First-principles data

DFT-r2SCAN run on ordered CaPdRuSi1.5Ge0.5 (C2) finished: density = 6.296 g/cm3, mean NN distance = 2.547 angstrom, lattice parameter a = 5.807 angstrom, unit-cell edge length b = 10.20 angstrom, c = 5.809 angstrom, conventional-cell β = 90.25 °
DFT-PBEsol run on Y2O2ClBr (P4mm) finished: density = 4.933 g/cm3, mean NN distance = 2.500 angstrom, lattice parameter a = 3.807 angstrom, average nearest-neighbor distance at the 4-coordinate Y site = 2.212 angstrom
DFT-HSE06 run on CsNa2Sb (R-3m) finished: density = 3.181 g/cm3, mean NN distance = 3.298 angstrom, lattice parameter a = 5.360 angstrom, c = 18.92 angstrom, average nearest-neighbor distance at the 6-coordinate Sb site = 3.150 angstrom
DFT-r2SCAN run on In3Al2N3P2 (R3m) finished: density = 4.878 g/cm3, mean NN distance = 2.091 angstrom, lattice parameter a = 3.619 angstrom, c = 45.22 angstrom, mean radius of the first coordination shell around the indium site = 2.196 angstrom
r²SCAN+D3(BJ) run on Ti2SnSSe5 (P3m1) finished: density = 5.150 g/cm3, mean NN distance = 2.573 angstrom, lattice parameter a = 3.627 angstrom, c = 18.16 angstrom, average nearest-neighbor distance at the 6-coordinate Ti site = 2.543 angstrom
DFT-r2SCAN run on La2RhGa (P4/mmm) finished: density = 7.552 g/cm3, mean NN distance = 3.152 angstrom, lattice parameter a = 3.737 angstrom, c = 7.094 angstrom, average nearest-neighbor distance at the 8-coordinate Rh site = 3.121 angstrom
DFT-r2SCAN run on Sr2RuN2 (I4/mmm) finished: density = 5.241 g/cm3, mean NN distance = 2.170 angstrom, lattice parameter a = 3.909 angstrom, c = 12.62 angstrom, average nearest-neighbor distance at the 5-coordinate Sr site = 2.751 angstrom
DFT-HSE06 run on Sr2CAs2ClBr (Cm) finished: density = 3.590 g/cm3, mean NN distance = 2.441 angstrom, lattice parameter a = 8.938 angstrom, unit-cell edge length b = 5.454 angstrom, c = 8.958 angstrom, conventional-cell β = 106.5 °
DFT-PBEsol run on BaPdP (P63/mmc) finished: density = 6.472 g/cm3, mean NN distance = 2.721 angstrom, lattice parameter a = 4.158 angstrom, c = 9.414 angstrom, average nearest-neighbor distance at the 3-coordinate Pd site = 2.401 angstrom
DFT-r2SCAN run on TiRhAu (C2/c) finished: density = 12.37 g/cm3, mean NN distance = 2.628 angstrom, lattice parameter a = 4.938 angstrom, unit-cell edge length b = 8.253 angstrom, c = 4.906 angstrom, conventional-cell β = 111.0 °
DFT-r2SCAN run on CaMg2N2O8 (P-3) finished: density = 2.646 g/cm3, mean NN distance = 1.525 angstrom, lattice parameter a = 4.768 angstrom, c = 7.799 angstrom, average nearest-neighbor distance at the 4-coordinate N site = 1.366 angstrom
DFT-r2SCAN run on BaPtSb2 (P2/m) finished: density = 8.052 g/cm3, mean NN distance = 2.817 angstrom, lattice parameter a = 5.218 angstrom, unit-cell edge length b = 4.312 angstrom, c = 5.499 angstrom, conventional-cell β = 106.3 °
DFT-r2SCAN run on ordered Sr2AsBr0.5I0.5 (R-3m) finished: density = 4.231 g/cm3, mean NN distance = 3.175 angstrom, lattice parameter a = 4.584 angstrom, c = 45.75 angstrom, average nearest-neighbor distance at the 6-coordinate As site = 3.075 angstrom
DFT-PBEsol run on HfNbMo2N4 (P2/m) finished: density = 10.33 g/cm3, mean NN distance = 2.188 angstrom, lattice parameter a = 4.979 angstrom, unit-cell edge length b = 2.920 angstrom, c = 5.741 angstrom, conventional-cell β = 90.03 °
DFT-r2SCAN run on Ta3NbAu6 (Amm2) finished: density = 17.35 g/cm3, mean NN distance = 2.870 angstrom, lattice parameter a = 4.110 angstrom, unit-cell edge length b = 4.112 angstrom, c = 20.58 angstrom, average distance from Nb to its 12 nearest neighbors = 2.897 angstrom
DFT-r2SCAN run on Ag2HgPbS2Te2 (Fmm2) finished: density = 6.548 g/cm3, mean NN distance = 2.617 angstrom, lattice parameter a = 8.524 angstrom, unit-cell edge length b = 8.955 angstrom, c = 12.53 angstrom, average nearest-neighbor distance at the 4-coordinate Pb site = 2.753 angstrom
DFT-HSE06 run on ordered GaAs0.25P0.5Sb0.25 (I-4) finished: density = 4.867 g/cm3, mean NN distance = 2.419 angstrom, lattice parameter a = 5.690 angstrom, c = 11.33 angstrom, average distance from P to its 4 nearest neighbors = 2.385 angstrom, average distance from As to its 4 nearest neighbors = 2.481 angstrom
DFT-r2SCAN run on Al3GaN3As (Cm) finished: density = 4.226 g/cm3, mean NN distance = 1.992 angstrom, lattice parameter a = 12.32 angstrom, unit-cell edge length b = 3.334 angstrom, c = 5.757 angstrom, conventional-cell β = 117.2 °
DFT-r2SCAN run on VRuNi2 (P4/mmm) finished: density = 9.534 g/cm3, mean NN distance = 2.500 angstrom, lattice parameter a = 3.535 angstrom, c = 3.754 angstrom, average nearest-neighbor distance at the 12-coordinate Ni site = 2.552 angstrom
DFT-r2SCAN run on LuOsSi3 (I4mm) finished: density = 8.902 g/cm3, mean NN distance = 2.455 angstrom, lattice parameter a = 4.113 angstrom, c = 9.911 angstrom, average nearest-neighbor distance at the 17-coordinate Lu site = 3.199 angstrom
DFT-r2SCAN run on Cd3Au3Ag2 (C2/m) finished: density = 12.92 g/cm3, lattice parameter a = 7.744 angstrom, unit-cell edge length b = 8.736 angstrom, c = 5.808 angstrom, conventional-cell β = 131.5 °, average distance from Au to its 12 nearest neighbors = 2.970 angstrom
DFT-PBEsol run on LaMn2Si2 (I4/mmm) finished: density = 6.149 g/cm3, mean NN distance = 2.505 angstrom, lattice parameter a = 3.961 angstrom, c = 10.50 angstrom, average nearest-neighbor distance at the 16-coordinate La site = 3.199 angstrom; vs expt.: a = 4.116, c = 10.615 Å (295 K, powder X-ray diffraction)
DFT-r2SCAN run on CdAg (P4/nmm) finished: density = 9.624 g/cm3, mean NN distance = 2.864 angstrom, lattice parameter a = 3.263 angstrom, c = 7.137 angstrom, average nearest-neighbor distance at the 12-coordinate Cd site = 3.070 angstrom
DFT-HSE06 run on orthorhombic tungsten trioxide (Pbcn) finished: density = 6.990 g/cm3, mean NN distance = 1.775 angstrom, shortest W–neighbor distance in the first coordination shell = 1.758 angstrom, longest W bond length in the first coordination shell = 2.125 angstrom; vs expt.: density = 7160 kg/m³ (orthorhombic, 298 K)
DFT-r2SCAN run on AgYZn4 (P6/mmm) finished: density = 7.214 g/cm3, mean NN distance = 2.652 angstrom, lattice parameter a = 4.305 angstrom, c = 6.573 angstrom, average nearest-neighbor distance at the 14-coordinate Ag site = 2.915 angstrom
DFT-r2SCAN run on Ga2Al2N3P (P3m1) finished: density = 4.331 g/cm3, mean NN distance = 1.963 angstrom, lattice parameter a = 3.297 angstrom, c = 10.85 angstrom, mean radius of the first coordination shell around the gallium site = 2.078 angstrom
DFT-r2SCAN run on ordered Sr0.5Ca0.5Te (R-3m) finished: density = 4.524 g/cm3, mean NN distance = 3.249 angstrom, lattice parameter a = 4.631 angstrom, c = 22.70 angstrom, average nearest-neighbor distance at the 6-coordinate Te site = 3.276 angstrom
DFT-r2SCAN run on CdAg5 (P4/mmm) finished: density = 10.15 g/cm3, mean NN distance = 2.894 angstrom, lattice parameter a = 2.979 angstrom, c = 12.02 angstrom, average nearest-neighbor distance at the 12-coordinate Cd site = 2.962 angstrom
DFT-r2SCAN run on Mg5Pd (P4/mmm) finished: density = 3.135 g/cm3, mean NN distance = 2.926 angstrom, lattice parameter a = 3.255 angstrom, c = 11.39 angstrom, average nearest-neighbor distance at the 8-coordinate Pd site = 2.736 angstrom
DFT-r2SCAN run on wurtzite gallium phosphide (P63mc) finished: density = 4.133 g/cm3, mean NN distance = 2.357 angstrom, lattice parameter a = 3.840 angstrom, c = 6.336 angstrom, shortest distance between gallium and a neighbouring atom = 2.357 angstrom; vs expt.: GaP (P63mc): a = 3.842, c = 6.335 Å (nanostructure, synchrotron X-ray diffraction); GaP (zinc-blende, F-43m): density = 4.129 g/cm³ (X-ray density from lattice constant)
DFT-r2SCAN run on AgCuZnTiSe4 (I-4) finished: density = 5.321 g/cm3, mean NN distance = 2.450 angstrom, lattice parameter a = 5.762 angstrom, c = 11.29 angstrom, average nearest-neighbor distance at the 4-coordinate Ti site = 2.419 angstrom
DFT-r2SCAN run on TiPtSi (P63mc) finished: density = 9.770 g/cm3, mean NN distance = 2.514 angstrom, lattice parameter a = 4.119 angstrom, c = 6.271 angstrom, shortest distance between platinum and a neighbouring atom = 2.460 angstrom